compound, space group, case, theory, remark, workfunction [eV], lab value
(100)-oriented ordered NiGe0.5Si0.5 surface, "P21, No. 4", t_film = 4.7 Å, PW91, -, 4.5, -
NiAl, Pmmn, "(001) surface, 20.4 Å film", r²SCAN, -, 3.9, "NiAl (CsCl structure (B2), Pm-3m): work function = 4.81 eV ((110) face, photoemission low-energy cutoff)"
ordered Ba0.5Sr0.5HfSe6, -, 2D slab, GGA-PBEsol, doubtful, 5.6, -
(11-20)-oriented NiCuAl surface, "P3m1, No. 156", t_film = 4.0 Å, GGA-PBE, -, 4.5, -